cubic cesium calcium chloride
functional: PBE
remark: without LO-TO splitting
highest zone-center phonon frequency: 238 cm-1

monoclinic Ru$_{2}$GeSi [P2$_{1}$]
functional: r2SCAN
remark: without LO-TO splitting
highest zone-center phonon frequency: 426 cm-1

tetragonal CuAgCl$_{2}$ [P$\bar{4}$m2], P = 1 GPa
functional: PBE+D4
remark: without LO-TO splitting
highest zone-center phonon frequency: 245 cm-1

rhombohedral copper indium telluride [R$\bar{3}$m]
functional: PBEsol
remark: without LO-TO splitting
highest zone-center phonon frequency: 134 cm-1

trigonal Rh$_{2}$PtNi [P3m1]
functional: PET-OMat-S (machine-learned potential)
remark: without LO-TO splitting
highest zone-center phonon frequency: 246 cm-1

Zn2SeTe [R3m], +0.5% biaxial strain in the (0001) plane
functional: LDA
remark: without LO-TO splitting
highest zone-center phonon frequency: 230 cm-1

tetragonal SrCu$_{2}$O$_{2}$ [I4$_{1}$/amd], -0.8% (001) biaxial strain
functional: PBE
remark: without LO-TO splitting
highest zone-center phonon frequency: 580 cm-1

tetragonal GeSiO$_{4}$ [P$\bar{4}$2$_{1}$m]
functional: PBE
remark: without LO-TO splitting
highest zone-center phonon frequency: 847 cm-1

hexagonal HgZnS$_{2}$ [P$\bar{6}$m2]
functional: LDA
remark: without LO-TO splitting
highest zone-center phonon frequency: 304 cm-1

cubic Lu$_{3}$ScAg$_{4}$ [Im$\bar{3}$m]
functional: PET-MAD-S 1.6 (machine-learned potential)
remark: without LO-TO splitting
highest zone-center phonon frequency: 164 cm-1

rhombohedral Mg$_{2}$GeSiO$_{6}$ [R3]
functional: rigid-ion Morse (force field)
remark: without LO-TO splitting
highest zone-center phonon frequency: 892 cm-1

zinc-blende InP [F-43m], -1.5% uniaxial strain along [110], other dimensions held
functional: SevenNet-0+D3(BJ) (machine-learned potential)
remark: without LO-TO splitting
highest zone-center phonon frequency: 282 cm-1
experiment: unstrained InP (zincblende, F-43m): highest zone-centre phonon 308.2 cm⁻¹ (4.2 K, quoted from earlier work)

cubic CoPt [Pm$\bar{3}$m]
functional: revPBE
remark: without LO-TO splitting
highest zone-center phonon frequency: 189 cm-1

cadmium selenide, atomically thin sheet
functional: PET-MAD-S 1.6 (machine-learned potential)
remark: without LO-TO splitting
highest zone-center phonon frequency: 212 cm-1

trigonal Cd$_{2}$HgS$_{2}$Se [P3m1]
functional: r2SCAN
remark: without LO-TO splitting
highest zone-center phonon frequency: 282 cm-1

trigonal Cd$_{2}$SeTe [P3m1], under biaxial strain of +3% in the (0001) plane, other dimensions fixed
functional: bond-order (force field)
remark: without LO-TO splitting
highest zone-center phonon frequency: 200 cm-1

tetragonal potassium niobate [P4mm], -2.25% strain applied along the [110] axis
functional: PBEsol
remark: without LO-TO splitting
highest zone-center phonon frequency: 609 cm-1
experiment: unstrained KNbO3 (orthorhombic perovskite, Amm2): highest zone-centre phonon 602 cm⁻¹ (ceramic, 300 K, Raman scattering)

bromellite (beryllium oxide), +3% strain applied along the [11$\bar{2}$0] axis
functional: PBEsol
remark: without LO-TO splitting
highest zone-center phonon frequency: 858 cm-1
experiment: unstrained BeO (bromellite, P63mc): highest zone-centre phonon 1097 cm⁻¹ (Raman)

monoclinic In$_{3}$Ga$_{2}$AlP$_{6}$ [Cm]
functional: PET-MAD-S 1.6+D3(BJ) (machine-learned potential)
remark: without LO-TO splitting
highest zone-center phonon frequency: 425 cm-1

rhombohedral TiScO$_{3}$ [R3c]
functional: MACE-MPA-0 (machine-learned potential)
remark: without LO-TO splitting
highest zone-center phonon frequency: 516 cm-1

wurtzite boron arsenide
functional: GFN1-xTB (tight binding)
remark: without LO-TO splitting
highest zone-center phonon frequency: 710 cm-1
experiment: BAs (zinc blende, F-43m): highest zone-centre phonon 698 cm⁻¹ (single crystal, 294 K, Raman spectroscopy)

orthorhombic W$_{2}$GeSi$_{3}$ [Cmmm], -1% strain applied along the [100] axis
functional: PBEsol
remark: without LO-TO splitting
highest zone-center phonon frequency: 440 cm-1

tetragonal Re$_{2}$Zn [I4/mmm]
functional: PET-OMAD-S (machine-learned potential)
remark: without LO-TO splitting
highest zone-center phonon frequency: 231 cm-1

rhombohedral Cs$_{2}$Cd$_{2}$Br$_{3}$F$_{3}$ [R$\bar{3}$m]
functional: SevenNet-0 (machine-learned potential)
remark: without LO-TO splitting
highest zone-center phonon frequency: 300 cm-1